Computed values

According to HSE06 hybrid DFT, the (010) surface of Sn6AsTe3S2 [C2/m] (19.1 Å film) (remark: doubtful: it includes the strain energy of another functional's geometry) has a surface energy of 0.2 J/m².
At the GGA-PBEsol level, Fe5Si [P2/m] shows a density of states within about 0.4 eV of the Fermi level of 0.918 states/eV per atom, a spin polarisation near the Fermi level of 13.43 % and a largest spin moment on one atom of 2.204 μB.
At the r2SCAN meta-GGA level, ZnSrBaSeO6 [No. 216] shows a mean electron effective mass of 0.18 electron masses.
At the MS0 level, a lead dopant on a molybdenum site (Pb_{Mo}) in wolframite-type magnesium molybdate (substituted fraction x = 1/4) shows a calculated widest gap near the Fermi level of 1.584 eV and a calculated gap between filled and empty levels of 0.913 eV. Experimentally, MgMoO4 (C2/m) has an optical gap of 4.97 eV (the energy at which the edge's Urbach tails converge, from 100 to 500 K, by optical absorption, on a single crystal).
At the r2SCAN meta-GGA level, Zn4AgCa [No. 216] shows a lattice constant a of 7.421 Å.
According to PBEsol+D3, In4SiCS2 [No. 121] has a mean electron effective mass of 0.07 electron masses.
According to HSE06 hybrid DFT, Sn3AuNi [No. 14] has a density of states within about 0.4 eV of the Fermi level of 0.361 states/eV per atom.
According to r2SCAN meta-GGA, IrNiSi4 [R-3m] has a density of states within about 0.4 eV of the Fermi level of 0.219 states/eV per atom.
According to r²SCAN+D3(BJ)-ATM, the (100) Cu5Mg surface [No. 12] (d_slab = 15.5 Å) has a density of states within about 0.2 eV of the Fermi level of 0.289 states/eV per atom.
At the PET-OMAD-S (machine-learned potential) level, the (100) CaB2C2 surface [No. 140] (d_slab = 8.0 Å) shows a surface energy of 2.8 J/m².
According to HSE06 hybrid DFT, a (110) film of HfAgCuIn (about 14 Å thick, with Li for the outermost Ag) has a work function of 3.8 eV.
At the r²SCAN+rVV10 level, the (100) surface of Ga2BN3 [Imm2] (5.9 Å film) (remark: doubtful: it includes the strain energy of another functional's geometry) shows a surface energy of 1.8 J/m².
At the HSE06 hybrid DFT level, the neutral arsenic vacancy (V_{As}) (next to 4 Al) in ordered Ga0.5Al1.5NAs [No. 156] (32 atoms/cell) shows a density of states within about 0.4 eV of the Fermi level of 0.080 states/eV per atom.
According to r²SCAN+D4, tetragonal CuSrO2 has a calculated band gap of 0.0 eV. Experiment gives CuSrO2 (phase not stated) an optical gap of 1.8 eV (charge-transfer gap).
According to MS-B86bl, the neutral zinc vacancy (V_{Zn}) in ZnNi6Ru [No. 123] (32 atoms/cell) has a density of states within about 0.4 eV of the Fermi level of 0.924 states/eV per atom, a spin polarisation near the Fermi level of -16.46 %, a net spin moment of the cell of 20.01 μB and a largest spin moment on one atom of 1.430 μB.
According to GGA-PBEsol, ordered Mg0.25Zn0.75Se0.25Te0.75 [No. 25] has a mean electron effective mass of 0.11 electron masses.
According to r2SCAN meta-GGA, the (100) surface of V5Pd7 [C2/m] (4.1 Å film) (remark: doubtful: the cells may be in different spin or electronic states, so their differences needn't come from the stated change) has a density of states within about 0.2 eV of the Fermi level of 0.800 states/eV per atom.
At the DFT-LDA level, GaNiPdBa [No. 160] shows a density of states within about 0.4 eV of the Fermi level of 0.562 states/eV per atom.
At the HSE06 hybrid DFT level, the (100) PbLi2GeSe4 surface [No. 121] (d_slab = 6.8 Å) shows a calculated band gap of 2.5 eV.
At the EAM (force field) level, Pd8Ag [I4/mmm] shows an elastic constant C44 of 66.66 GPa, a Poisson's ratio (Hill average) of 0.384, a longitudinal speed of sound in a polycrystal of 4.539 km/s, a transverse speed of sound in a polycrystal of 1.968 km/s and an elastic Debye temperature of 268.8 K.
At the GGA-PBEsol level, a (110) film of HgSb2 (~10 Å thick) (remark: doubtful) shows a density of states within about 0.2 eV of the Fermi level of 0.477 states/eV per atom.
At the PBEsol+D3 level, a tellurium dopant on an iodine site (Te_{I}) (next to 1 Ca and 2 Sr) in ordered Sr0.5Ca0.5I2 [No. 10] (substituted fraction x = 1/16) (remark: doubtful: it includes the strain energy of another functional's geometry) shows a substitution energy of 2.9 eV.
At the GGA-PBEsol level, the (100) SnAu3Sb2 surface [No. 139] (d_slab = 6.0 Å) shows a surface energy of 0.7 J/m².
At the r2SCAN meta-GGA level, MgZnS2 [Cm] shows a bulk modulus of 69 GPa.
According to rMS-RPBEl, HfPdCo5Ge4 [No. 38] has a density of states within about 0.4 eV of the Fermi level of 0.687 states/eV per atom.
According to r2SCAN meta-GGA, FeRuAl6 [Pmn21] has a formation energy of -0.4 eV per atom.
According to r²SCAN+rVV10, PdTa2Se6 [No. 12] has a lattice constant a of 12.63 Å, a lattice constant b of 3.379 Å and a lattice constant c of 10.50 Å. As measured, PdTa2Se6 (C2/m) has a = 12.418, b = 3.369, c = 10.395 Å (layered monoclinic, single crystal, 100 K, synchrotron single-crystal XRD, on the paper's own axes).
At the GGA-PBEsol level, the (001) α-Cu2BaSe2 surface (d_slab = 10.6 Å) shows an electron affinity of 2.2 eV.
According to vdW-DF2, a copper dopant on a nickel site (Cu_{Ni}) in Al4NiCo2Ru [No. 5] (substituted fraction x = 1/4) (remark: doubtful: it includes the strain energy of another functional's geometry) has a substitution energy of 0.9 eV.
At the SCAN+rVV10 level, the (100) Mg2SrO3 surface [No. 71] (d_slab = 10.0 Å) shows an ionization potential of 4.7 eV.
According to HISS, ReUO6 [No. 123] has a density of states within about 0.4 eV of the Fermi level of 0.267 states/eV per atom.
At the optB88-vdW level, the (110) IrAgCs2Cl6 surface [No. 225] (d_slab = 14.2 Å) shows an electron affinity of 5.3 eV.